Calculated properties

| compound | space group | case | method | result | expt. |
|---|---|---|---|---|---|
| NbVC | C2/m | neutral V-on-Nb antisite, 36-atom cell | HSEsol | D(E) averaged from about 0.4 eV below to about 0.4 eV above EF 0.337 states/eV per atom | - |
| PtSeO₄ | Cmcm | - | PBEsol | volume 11.7 Å³/atom | - |
| chalcopyrite GaCuTe₂ (110) | - | 8.5 Å slab | PBEsol | ionisation energy 4.76 eV | - |
| Fe₂MnGe | F4̄3m | - | PBEsol | total magnetic moment per atom 0.76 μB/atom | Fe2MnGe (hexagonal DO19, P63/mmc): saturation moment per atom 1.212 μB (5 K, vibrating sample magnetometry) |